Cs₄BeAsP (R3m) was studied in WC, where its volume equals 40.2 Å3/atom.
Pb6Zn2TeSSe6 (I4mm) was studied in GGA-PBEsol, where its density of states N(E) averaged over approximately E_F ± 0.4 eV equals 0.101 states/eV per atom.
SrAg₂SnS₄ (I222) (ε_[010] = -2.4%, uniaxial) was studied in MS0, where its volume equals 24.4 Å3/atom.
CeAgAuGa₂ (P4/nmm) was studied in SevenNet-0 (machine-learned potential), where its volume equals 21.1 Å3/atom.
Within DFT-LDA, InGa₄N₃Sb₂ (Imm2) is found to have a density of states N(E) averaged over approximately E_F ± 0.2 eV of 0.307 states/eV per atom.
In₂NbVO₈ (P2) (constrained to the In₂TaNbO₈ lattice) was studied in DFT-LDA (remark: doubtful), where its orientationally averaged effective hole mass (harmonic average) equals 1.336 m₀.
Within r²SCAN, Ti3Pt (Pm-3n) is found to have a bulk modulus B of 170 GPa.
Within HSE, Li2ScMnSe4 (P2/m) is found to have a highest spin moment of any atom of 4.233 μ_B.
NbMo₃S₃Se₅ (P3m1) (P = 1 GPa) was studied in r2SCAN+D3(BJ), where its unit-cell edge length a equals 3.276 Å, its unit-cell parameter c equals 25.02 Å, its volumetric mass density equals 6.224 g/cc, its mean nearest-neighbour (NN) spacing equals 2.489 Å and its average distance from the Mo site to its 6 nearest neighbors equals 2.472 Å.
Within PBEsol+DMFT, MoFe3B4 (Cc) is found to have a maximum dynamically screened moment of a d shell in the paramagnetic state of 1.081 μ_B, a maximum equal-time d-shell moment of 1.992 μ_B and an effective mass enhancement of 2.237.
C₅H₈O₃ (C2/c) was studied in r2SCAN+D4 (remark: doubtful: it includes the strain energy of another functional's geometry), where its enthalpy of formation equals -0.51 eV per atom.
Within SevenNet-l3i5 (machine-learned potential), Ca₂TiO₄ (P4₁22) is found to have a stiffness matrix element C44 of 60.32 GPa, a ν_H of 0.341, a longitudinal sound speed in the polycrystalline material of 7.037 km/s, a transverse acoustic velocity v_T in polycrystalline form of 3.457 km/s and a Debye temperature derived from elastic moduli of 480.9 K.
InGa₂Al₂P₅ (C222) was studied in SevenNet-l3i5 (machine-learned potential), where its volume equals 21.9 Å3/atom.
Mo8Cr (I4/mmm) (+2% biaxial strain in the (001) plane) was studied in GGA-PBEsol (remark: doubtful), where its strain energy per atom equals 20.71 meV per atom.
Within r²SCAN, V₂Se₃ (R3̄c) (remark: not the ground state; doubtful) is found to have an enthalpy of formation of -0.75 eV per atom.
Within GGA-PBEsol, Ta6ZrRu (I4/mmm) is found to have a density of states N(E) averaged over approximately E_F ± 0.2 eV of 0.948 states/eV per atom.
ZrMoWO₈ (Cm) (ε_[010] = -0.75%, uniaxial) was studied in GGA-PBEsol, where its volume equals 16.7 Å3/atom.
Experimentally, unstrained Ga2Se3 (F-43m) has a refractive index of 2.7 (Wemple-DiDomenico fit to the index from reflectance below the gap). Within rev-vdW-DF2, Ga₂Se₃ (Pnma) (constrained to the Sb₂Se₃ lattice) is found to have an energy at which optical absorption first reaches 10 per micrometre of 1.751 eV, a reflectance R at λ = 589 nm of 33.60 %, an index of refraction at 589 nm of 3.568 and an extinction coefficient κ (λ = 589 nm) of 0.792.
Within r²SCAN, a sheet of VCl3 (on the lattice of TiCl3) is found to have an E_vac − E_VBM of 6.72 eV.
Mn₂FeSi (I4/mmm) was studied in vdW-DF (remark: doubtful), where its magnetic moment equals 0.50 μ_B/atom.
Within r²SCAN, Sc2OS2 (P4/nmm) (+2.4% biaxial strain in the (001) plane) is found to have a strain energy per atom of 12.76 meV per atom and a direction-averaged in-plane stress σ_ip (positive for tension) of 4.797 GPa.
Pb₃SnS₄ (C2/c) (ε_[001] = -1.5%, uniaxial) was studied in r²SCAN, where its strain energy per atom equals 1.237 meV per atom and its uniaxial stress (tension positive) equals -0.982 GPa.
Within r2SCAN+D3(BJ), HfZrS₆ (Pm) is found to have a unit-cell edge length a of 5.113 Å, a cell parameter along the b axis of 3.608 Å, a unit-cell parameter c of 8.970 Å, a volumetric mass density of 4.676 g/cc, a mean nearest-neighbour (NN) spacing of 2.326 Å and a conventional unit cell angle β of 97.30 degrees.
Fe2InSi (P4/mmm) was studied in WC, where its magnetic moment equals 0.37 μ_B/atom.
Sr3NbFe2Se9 (P-3m1) was studied in r²SCAN, where its magnetic moment equals 0.56 μ_B/atom.
AgCuIn₂S₄ (I4̄2m) was studied in N12, where its volume equals 22.3 Å3/atom.
Within r2SCAN+rVV10, Pt₂NiCuAl₆ (P3m1) (constrained to the Pt₂NiAgAl₆ lattice) is found to have a density of states N(E) averaged over approximately E_F ± 0.2 eV of 0.192 states/eV per atom.
AuInO2 (R-3m) was studied in GGA-PBEsol, where its volume equals 14.7 Å3/atom.
Within r2SCAN+D3(BJ)-ATM+SOC, C₁₂H₆S₆ (C2/c) (constrained to the C₁₂H₆Se₆ lattice) is found to have an electron effective mass m* of 2.29 m₀.
Within GGA-PBEsol, W3MoCu2Co10 (P4/mmm) is found to have a calculated band-gap energy of 0.00 eV.
Cu2In (C2/m) was studied in r²SCAN, where its shortest interatomic distance involving Cu equals 2.506 Å.
Within r2SCAN+rVV10+SOC, C₁₄H₂₄Ge₂ (C2/m) (remark: doubtful) is found to have an electron effective mass m* of 2.47 m₀.